FeCo₃Al₂(10-10) (P-3m1) was studied in r2SCAN+rVV10, where its WF equals 4.51 eV.
Within r2SCAN, Ca₄Al₆CrO₁₆ (I-4) is found to have a mean atomic volume of 14.8 Å³/atom.
Within HSE06, hexagonal perovskite Ba₅Ta₄O₁₅ (temperature: 300) is found to have a highest principal lattice thermal conductivity at room temperature from the Peierls–Boltzmann equation with the HSE06 hybrid functional of 3.01 W/mK, a directionally averaged lattice thermal conductivity κL of the isotopically pure crystal at room temperature from the HSE06 phonon BTE of 2.59 W/mK, a four-phonon scattering rate normalized to the total rate for heat-carrying phonons at room temperature (BTE at the HSE06 level) of 10.7 %, a κ-weighted median phonon MFP (HSE06, BTE, 300 K) of 8.8 nm, a lattice thermal conductivity κa at room temperature (Boltzmann transport, HSE06 hybrid functional) of 3.01 W/mK and a bb component of the lattice thermal conductivity tensor at room temperature (BTE with HSE06 force constants) of 3.01 W/mK.
Rb₂Tl₄O₇ (P-31m) was studied in r2SCAN+rVV10, where its magnetic moment per atom equals 0.00 μB per atom.
Within Boltzmann equation in r2SCAN+U, with O's mass set to 58.7, NiO (Fm-3m) (temperature: 300, grain: 50, mass of: O, mass: 58.7) is found to have a mean phonon Γ/ω at room temperature (r2SCAN+U BTE, atomic mass of one species altered) of 0.66 %, a κC/(κP + κC) at room temperature (phonon BTE, r2SCAN+U, mass substitution on one element) of 0.32 %, a τ_4ph⁻¹/τ_tot⁻¹ of heat-carrying modes (300 K, BTE, r²SCAN+U, modified mass for one element) of 19.9 % and a phonon mean free path at 50% cumulative lattice thermal conductivity at room temperature (BTE, r2SCAN+U, one element's mass changed) of 34.8 nm.
In₆WO₁₂ (R-3) was studied in AMSET without the carriers' screening of phonons (r2SCAN's bands fitted to HSE06's, with spin-orbit coupling), where its AMSET-calculated electron mobility μe at 900 K equals 14 cm2/V·s, its AMSET-calculated power factor (PF) at 900 K, maximised over electron concentration equals 2.0 μW/(cm K²), its AMSET thermopower at n = 10¹⁹ cm⁻³ and T = 900 K equals -261 μV K⁻¹, its maximum figure of merit zT under electron doping at 900 K using an assumed lattice thermal conductivity equals 0.16, its AMSET-calculated n-type mobility at 900 K along the axis with the second-highest mobility equals 14 cm2/V·s and its 1/τ_POP (electrons, pure crystal, 900 K) equals 391.5 per ps.
MnGaAl (Amm2) was studied in r2SCAN, for the best-conducting or the mean polarisation (remark: above a zero of ε1 at 1.41 eV that is too damped to count), where its Epl of the lowest plasmon mode (best-conducting or average polarization) equals 16.13 eV.
Within r2SCANh, La₂ZnO₄ (Pnma) is found to have a magnetic moment per atom of 0.00 μB per atom.
Cs2TiCl6 (Fm-3m) was studied in HSE06, where its theoretical E_gap equals 3.57 eV. Experimentally, Cs2TiCl6 (Fm-3m) has an optical gap of 2.54 eV (film, optical absorption onset).
FeCrTeO₆ (P4₂nm) was studied in r2SCAN, where its Λ at κ_cum/κL = 0.5 (r2SCAN phonon BTE, 300 K) equals 89.6 nm and its four-phonon (4ph) share of scattering among the phonons responsible for heat transport at room temperature from the Peierls–Boltzmann equation in r2SCAN equals 2.8 %.
Within Boltzmann transport at a constant relaxation time (r2SCAN's bands fitted to HSE06's, with spin-orbit coupling), wurtzite-derived Zn₂PN₃ (temperature: 600, bands: hse06, doping: 19) is found to have a Seebeck coefficient at 600 K and a hole concentration of 10¹⁹ cm⁻³ in the constant relaxation time approximation of 505 μV K⁻¹, a conductivity mass of holes (p = 10¹⁹ cm⁻³, T = 600 K) of 1.00 m0, a complexity factor at 600 K under 10¹⁹ cm⁻³ hole doping of 4.0, a maximum p-type power factor at 600 K (τ = 10 fs) of 61.7 μW/(cm K²), a p-type PF_max (best axis, 600 K, τ = 10 fs) of 91.9 μW/(cm K²) and a ratio of the maximum p-type power factor along the best axis to the worst-axis power factor at the same carrier concentration and 600 K of 2.3.
chalcopyrite BeGeAs₂ was studied in an optimally tuned hybrid (PBE-based), where its tuned fraction of short-range exact exchange equals 25.6 % and its second central moment of the Wannier function used in the tuning procedure equals 2.98 Å².
LiGaS₂ (Pna2₁) was studied in ensemble Monte Carlo (on r2SCAN's valleys corrected by HSE06), where its relative decrease in electron velocity between the peak-velocity field and twice that field equals 26 %, its peak electron drift velocity equals 1.096 10⁷ cm/s, its electric field to reach 90% of the maximum electron drift velocity equals 95 kV/cm, its Monte Carlo electron mobility along the field equals 200 cm2/V·s, its field strength at which the electron drift velocity vd peaks equals 150 kV/cm and its average electron energy at 100 kV/cm equals 0.076 eV.
Within r2SCAN+rVV10, 18R-SnSe₂ is found to have a magnetic moment per atom of 0.00 μB per atom.
Within r2SCAN+U, Cu₃VO₄ (Cm) (non-spin-polarized) is found to have an E_f of -1.34 eV atom⁻¹.
TiTaMo (Cm) (non-spin-polarized) was studied in r2SCAN+rVV10, where its theoretical E_gap equals 0.00 eV.